## 2H-MoSe<sub>2</sub>, on the r2SCAN+rVV10 structure
HISS results
computed E<sub>g</sub>: 1.49 eV
experimental value: band gap 1.06 eV (single crystal, indirect, photocurrent spectroscopy)

## CsCl-type CsI (Pm-3m, No. 221), on the r2SCAN+rVV10 structure
G₀W₀@r2SCAN, plus r2SCAN's shift by spin-orbit coupling results
computed E<sub>g</sub>: 6.09 eV
experimental value: band gap 6.2 eV

## Ba2SmInSe5 (Cmc21)
HSEsol results
remark: 4f levels left out
computed E<sub>g</sub>: 1.94 eV

## BiNaCs<sub>2</sub>Cl<sub>6</sub> (Fm-3m, No. 225), on the r2SCAN+rVV10 structure
r2SCAN0 results
computed E<sub>g</sub>: 5.68 eV
experimental value: optical gap 3.42 eV (UV-vis absorption)

## demicheleite-(I) (BiSI), on the r2SCAN+rVV10 structure
G₀W₀@PBE results
computed E<sub>g</sub>: 2.50 eV
experimental value: band gap 1.59 eV

## scheelite-type CaMoO4 (I41/a), on the r2SCAN structure
HLE17 results
computed E<sub>g</sub>: 3.46 eV
experimental value: band gap 3.87 eV (powder, optical band gap)

## KH<sub>3</sub>Se<sub>2</sub>O<sub>6</sub> (Pbcn, No. 60), on the r2SCAN+rVV10 structure
G₀W₀@PBE results
computed E<sub>g</sub>: 7.32 eV
experimental value: optical gap 4.88 eV (single crystal, 293 K, optical absorption edge)

## beta-AlK<sub>3</sub>F<sub>6</sub>
HSE06 results
computed E<sub>g</sub>: 8.70 eV